{"compound": "Al3CoTi2", "space_group": "R-3m, No. 166", "method": "PBEsol", "density of states N(E) averaged over approximately E_F ± 0.2 eV [states/eV per atom]": 1.060}
{"compound": "Pb2Co2Ir2ZrHf", "space_group": "P-4m2, No. 115", "method": "r²SCAN", "remark": "doubtful: it relaxed to a cell whose proportions differ from the given one's by over 8%", "lowest zone-center optical phonon frequency (negative if imaginary) [cm^-1]": 55.52}
{"compound": "Ca3Sr3Ge10", "space_group": "C2, No. 5", "method": "PET-OMat-S (machine-learned potential)", "formation energy per atom [eV/atom]": -0.50}
{"compound": "Zr2MnHg", "space_group": "P4/mmm", "system": "at 7.5 GPa", "method": "r²SCAN", "volume [A^3/atom]": 18.0}
{"compound": "Fe2Ti3Zr6Hf3Se4", "space_group": "P31m, No. 157", "system": "P = 1.5 GPa", "method": "r²SCAN+rVV10", "density of states N(E) averaged over approximately E_F ± 0.4 eV [states/eV per atom]": 0.706}
{"compound": "CoNi12Ag3", "space_group": "P4/mmm", "method": "HSE12s", "remark": "doubtful: the cells may be in different spin or electronic states, so their differences needn't come from the stated change", "density of states N(E) averaged over approximately E_F ± 0.4 eV [states/eV per atom]": 0.307, "spin polarization around the Fermi energy [%]": -28.54, "largest local spin magnetic moment μ_spin [Bohr magnetons]": 2.088}
{"compound": "Cs2SF2Br4", "space_group": "I4/mmm, No. 139", "method": "PBEsol", "remark": "without LO-TO splitting", "maximum zone-center phonon frequency (no LO-TO splitting) [cm^-1]": 484}
{"compound": "PbSnGe4Si10", "space_group": "Amm2, No. 38", "system": "+1.5% biaxial strain parallel to (010)", "method": "HSE06", "theoretical energy gap [eV]": 0.86}
{"compound": "Ni2CuIn5", "space_group": "Imm2", "system": "at 4 GPa", "method": "PBEsol", "volume [A^3/atom]": 18.3}
{"compound": "Cu6Rh", "space_group": "Fmmm, No. 69", "method": "PBEsol", "volume [A^3/atom]": 11.9}
{"compound": "NbMoCo8Al2", "space_group": "P3m1", "method": "r²SCAN", "net magnetization [μ_B/atom]": 1.15}
{"compound": "GaFeMnW", "space_group": "P-43m, No. 215", "method": "MACE-MPA-0 (machine-learned potential)", "transverse acoustic velocity v_T in polycrystalline form [km s⁻¹]": 2.595, "Debye temperature from elastic constants [K]": 366.8}
{"compound": "Al4Pd3CoSr2", "space_group": "P-4m2, No. 115", "system": "with the lattice vectors of Sr2CoPd3Ga4", "method": "MS-PBEl", "density of states N(E) averaged over approximately E_F ± 0.2 eV [states/eV per atom]": 0.596, "spin polarization around the Fermi energy [%]": -4.78, "largest local spin magnetic moment μ_spin [Bohr magnetons]": 0.982}
{"compound": "C7H4NiO2S7", "space_group": "C2/c, No. 15", "method": "r²SCAN", "remark": "doubtful", "m_e* [m₀]": 5.56}
{"compound": "MoWNbSe6", "space_group": "P3m1, No. 156", "method": "HSEsol+SOC", "density of states N(E) averaged over approximately E_F ± 0.2 eV [states/eV per atom]": 0.241}
{"compound": "C13H16Ru", "space_group": "P-1, No. 2", "system": "P = 4 GPa", "method": "r²SCAN+D3(BJ)", "first-shell Ru bond distance (max.) [Å]": 2.235, "volume strain ε_V [%]": -15.25}
{"compound": "PbPt7", "space_group": "Fm-3m, No. 225", "system": "-2% biaxial strain parallel to (110)", "method": "GFN1-xTB (tight binding)", "E_strained − E_unstrained [meV atom⁻¹]": -0.162, "average in-plane stress (tensile positive) [GPa]": -0.504}
{"compound": "TiHf3C2Te2", "space_group": "P-3m1, No. 164", "method": "r²SCAN", "volume [A^3/atom]": 16.9}
{"compound": "cubic antiperovskite Ca3GeO", "space_group": "Pm-3m, No. 221", "system": "(001) in-plane biaxial strain of +3%, no out-of-plane cell relaxation", "method": "r²SCAN", "remark": "doubtful: the gap is so narrow that the bands may be crossed or inverted", "theoretical min. direct gap [eV]": 0.093, "lab value": "Ca3GeO (Imma): optical gap = 0.8 eV (from a Tauc plot for a direct gap, at room temperature, by diffuse reflectance, on a pressed powder)"}
{"compound": "Y2Ba2Ge2O", "space_group": "I4/mmm, No. 139", "method": "MACE-MPA-0+D3(BJ) (machine-learned potential)", "formation energy per atom [eV/atom]": -1.48}
{"compound": "Pt2Cu2Mn", "space_group": "R-3m", "method": "r²SCAN", "remark": "not the ground state", "volume [A^3/atom]": 13.9}
{"compound": "InCu2SeS2", "space_group": "Cc, No. 9", "method": "mBEEF", "remark": "doubtful: it includes the strain energy of another functional's geometry", "formation energy per atom [eV/atom]": -0.41}
{"compound": "Co3NiSi8", "space_group": "Cmmm, No. 65", "system": "(001) in-plane biaxial strain of -2.4%, no out-of-plane cell relaxation", "method": "GFN1-xTB (tight binding)", "E_strained − E_unstrained [meV atom⁻¹]": 17.33, "average in-plane stress (tensile positive) [GPa]": -9.184}
{"compound": "cesium hexafluoroiridate(IV)", "space_group": "P-3m1, No. 164", "method": "SevenNet-l3i5 (machine-learned potential)", "compression modulus [GPa]": 17}
{"compound": "Ir5Ni3Nb4", "space_group": "Pm, No. 6", "method": "r²SCAN", "density of states N(E) averaged over approximately E_F ± 0.4 eV [states/eV per atom]": 0.975}
{"compound": "Cu2LiSbS4", "space_group": "I-42m, No. 121", "method": "PET-MAD-S 1.6 (machine-learned potential)", "compression modulus [GPa]": 57}
{"compound": "Se2S", "space_group": "P21, No. 4", "system": "-3.6% biaxial strain parallel to (001)", "method": "GLLB-SC", "remark": "doubtful", "m_e* [m₀]": 0.58}
{"compound": "Ba3LaAu4", "space_group": "P4/mmm", "method": "OFR2", "density of states N(E) averaged over approximately E_F ± 0.2 eV [states/eV per atom]": 0.866}
{"compound": "Al2LaScO6", "space_group": "P-3m1, No. 164", "method": "PBEsol", "theoretical energy gap [eV]": 3.54}
{"compound": "InSiO3", "space_group": "P-31m, No. 162", "method": "SevenNet-l3i5 (machine-learned potential)", "compression modulus [GPa]": 101}
{"compound": "PbCaSeS", "space_group": "P4mm, No. 99", "method": "HISS", "theoretical min. direct gap [eV]": 1.068, "hole eff. mass (directional harmonic avg.) [m₀]": 0.119}
{"compound": "Al3Sc9O2", "space_group": "P-3m1, No. 164", "method": "PBEsol", "volume [A^3/atom]": 17.8}